MN15-L gives Na3Ag3Zn2NiO6 (P31m) a spin polarisation near the Fermi level of -55.45 % and a largest on-site spin moment of 1.918 μB.
WC predicts that tetragonal FePt6Ni (P4/mmm) (-2% biaxial strain in the (001) plane) (remark: doubtful) has a spin polarisation near the Fermi level of -20.45 %.
MS-B86bl gives cubic FeZn6 (Fm-3m) (spins ferromagnetic) (remark: doubtful) a spin polarisation near the Fermi level of 15.22 %.
DFT (PBEsol) gives Mn6PtPd (Fm-3m) a spin polarisation near the Fermi level of 13.11 % and a largest on-site spin moment of 0.445 μB.
BLYP predicts that Au5Ni4 (C2/m) (remark: doubtful) has a spin polarisation near the Fermi level of -60.16 %.
rMS-RPBEl predicts that Ti2ScN (P63/mmc) (on the lattice of Zr2ScN) has a spin polarisation near the Fermi level of 11.24 % and a largest on-site spin moment of 0.472 μB.
r²SCAN+rVV10 gives cubic Fe7Cu (Fm-3m) a spin polarisation near the Fermi level of -69.10 % and a largest on-site spin moment of 2.861 μB.
MS-B86bl predicts that trigonal NiCoAl4 (P3m1) has a spin polarisation near the Fermi level of -11.72 % and a largest on-site spin moment of 0.881 μB.
DFT (PBEsol) predicts that monoclinic Mg2ScMoO6 (C2/m) (remark: doubtful) has a spin polarisation near the Fermi level of 86.64 % and a largest on-site spin moment of 0.805 μB.
DFT (PBEsol) predicts that BaMoF6 (R-3) (+3.38% shear strain between [11-20] and [0001]) has a spin polarisation near the Fermi level of 100 %, a largest on-site spin moment of 1.677 μB, a strain-induced change in total energy of 2.038 meV atom⁻¹ and a shearing stress (τ) of 0.861 GPa.
SCAN+rVV10 gives cubic Cr3Pd (Pm-3n) (on the lattice of V3Pd) a spin polarisation near the Fermi level of -28.16 % and a largest on-site spin moment of 1.161 μB.
r2SCAN meta-GGA gives RbTlRuF6 (F-43m) (on the lattice of KTlRuF6) a spin polarisation near the Fermi level of -100 % and a largest on-site spin moment of 1.541 μB.
DFT (PBEsol) predicts that orthorhombic Fe5Pt4Mn (Pmmm) has a spin polarisation near the Fermi level of -13.58 % and a largest on-site spin moment of 2.886 μB.
TASK predicts that rhombohedral Rh4Fe (R-3m) (at 4 GPa) (remark: doubtful: the run may have ended in a false, metastable or unconverged electronic or spin state) has a spin polarisation near the Fermi level of -12.57 % and a largest on-site spin moment of 3.213 μB.
DFT (PBEsol) gives cubic WNi7 (Fm-3m) (+1.6% uniaxial strain along [111]) (remark: doubtful) a spin polarisation near the Fermi level of -8.12 % and a largest on-site spin moment of 0.154 μB.
r2SCAN meta-GGA predicts that trigonal Ti2WPt3 (P3m1) has a spin polarisation near the Fermi level of 19.65 % and a largest on-site spin moment of 0.668 μB.
DFT (PBEsol) predicts that tetragonal Nb4CrCN4 (I4mm) has a spin polarisation near the Fermi level of 3.37 %.
DFT (PBEsol) gives tetragonal RhCo3Ni2Ga6 (I4/mmm) (+3% biaxial strain in the (110) plane) a spin polarisation near the Fermi level of -2.52 %, a largest on-site spin moment of 0.221 μB, a strain-induced change in total energy of 11.04 meV atom⁻¹ and a direction-averaged in-plane stress σ_ip (positive for tension) of 4.693 GPa.
r2SCAN meta-GGA gives tetragonal BaLaFeTaO6 (I-4) (-2.4% uniaxial strain along [100]) a spin polarisation near the Fermi level of -100 %.
r2SCAN meta-GGA predicts that trigonal AcMnTeO6 (P312) has a spin polarisation near the Fermi level of 99.99 % and a largest on-site spin moment of 3.757 μB.
DFT (PBEsol) predicts that B2 plutonium monoselenide has a spin polarisation near the Fermi level of 92.59 % and a largest on-site spin moment of 5.273 μB.
DFT (PBEsol) gives orthorhombic Ni3Fe (Pmmn) (-2% biaxial strain in the (001) plane) a spin polarisation near the Fermi level of -57.81 %, a largest on-site spin moment of 2.676 μB, a strain-induced change in total energy of 10.50 meV atom⁻¹ and a direction-averaged in-plane stress σ_ip (positive for tension) of -8.545 GPa. Measurements on unstrained Ni3Fe (Pm-3m) find an ordered moment of 2.97 μB (for Fe, neutron diffraction).
DFT (PBEsol) predicts that hexagonal HoCo3Cu2 (P6/mmm) has a spin polarisation near the Fermi level of -72.69 % and a largest on-site spin moment of 3.614 μB.
TM predicts that triclinic Pt7Ni4 (P-1) has a spin polarisation near the Fermi level of -42.48 % and a largest on-site spin moment of 0.896 μB.